Computed values

crystal & space group & case & theory & remark & mean atomic volume [Å³/atom] & experimental value \\
\hline
Pb$_{2}$ZnWO$_{6}$ & I4/m & - & GAM & - & 14 & - \\
C$_{12}$H$_{6}$N$_{2}$O$_{2}$S & P2$_{1}$/c & at 2 GPa & rVV10 & doubtful: the cell isn't fully relaxed & 10 & C12H6N2O2S (P21/c) at ambient pressure: volume 10.99 Å³/atom (120 K, diffraction) \\
Cs$_{3}$TaSe$_{4}$ & I$\bar{4}$2m & - & GAM & - & 53 & - \\
V2WSiGe5 & P1 & -1.2% uniaxial strain along [010] & HSE06 hybrid DFT & - & 14 & - \\
IrHgO$_{4}$ & P2/m & - & DFT (PBEsol) & - & 14 & - \\
In$_{2}$Ga$_{3}$P$_{5}$ & Imm2 & - & r2SCAN meta-GGA & - & 22 & - \\
HfTaNb$_{4}$B$_{8}$ & C2/m & - & r2SCAN meta-GGA & - & 11 & - \\
high-pressure orthorhombic FeP$_{4}$ & - & - & r2SCAN meta-GGA & - & 14 & volume 14.13 Å³/atom (diffraction) \\
CaSb & P63/mmc & - & DFT (PBEsol) & doubtful: the k-mesh, or the interpolation on it, may be too coarse & 32 & - \\
MoTaS$_{2}$Se$_{2}$ & P$\bar{6}$m2 & +1.6% biaxial strain in the (0001) plane & r²SCAN+D3(BJ) & - & 20 & - \\
IrRu$_{5}$ & Cmmm & at 12 GPa & r2SCAN meta-GGA & - & 13 & - \\
Ge & C2/m & - & GFN1-xTB (tight binding) & - & 26 & Ge (Fd-3m): volume 22.64 Å³/atom (298 K, diffraction) \\
Ag2HgSnSTe3 & Cm & - & DFT (PBEsol) & - & 30 & - \\
Pb2S3 & P21/c & at 2 GPa & r2SCAN meta-GGA & - & 26 & - \\
SmAuGe & Cmc2$_{1}$ & -1% biaxial strain in the (0001) plane & DFT (PBEsol) & - & 22 & - \\
Ge$_{4}$Si$_{5}$C$_{3}$ & P3m1 & - & DFT (PBEsol) & - & 16 & - \\
MgLaScO$_{4}$ & Aem2 & - & r2SCAN meta-GGA & - & 13 & - \\
Ta$_{2}$Sn & I4/mmm & - & HSE06 hybrid DFT & - & 19 & - \\
HfZrMoTiO$_{8}$ & P222 & +1.6% uniaxial strain along [010] & r2SCAN meta-GGA & - & 11 & - \\
LaC2 & Fm-3m & - & DFT-LDA & - & 17 & LaC2 (I4/mmm): volume 16.95 Å³/atom (diffraction) \\
CdZn$_{5}$S$_{5}$Se & P3m1 & - & r2SCAN meta-GGA & - & 21 & - \\
TiPt$_{2}$S$_{2}$Se$_{4}$ & Cm & - & rev-vdW-DF2 & - & 21 & - \\
fcc Pt & - & - & DFT (PBEsol) & - & 15 & volume 15.08 Å³/atom (diffraction) \\
Y$_{2}$Mn$_{3}$CoSi$_{4}$ & P$\bar{4}$m2 & - & SevenNet-l3i5 (machine-learned potential) & - & 16 & - \\
NaLiBeGeSe4 & I-4 & -1% uniaxial strain along [001] & PET-MAD-S 1.6 (machine-learned potential) & - & 23 & - \\
Rh6CuNiGa8 & I4/mmm & - & MACE-MPA-0 (machine-learned potential) & - & 14 & - \\
hcp W & - & - & r²SCAN+SOC & - & 16 & W (Im-3m): volume 15.85 Å³/atom (298 K, diffraction) \\
TiAu$_{6}$Sn & C2/m & - & r2SCAN meta-GGA & - & 18 & - \\
Mg4CdZnS6 & P2/m & - & r2SCAN meta-GGA & - & 18 & - \\
C$_{16}$H$_{20}$S$_{2}$ & P$\bar{1}$ & - & rVV10 & doubtful: the cell isn't fully relaxed & 9 & - \\
L21 Ni$_{2}$CuSn & - & - & SevenNet-l3i5 (machine-learned potential) & - & 13 & volume 13.05 Å³/atom (diffraction) \\
BaCaMg$_{4}$As$_{4}$ & Cmme & - & r2SCAN meta-GGA & - & 25 & - \\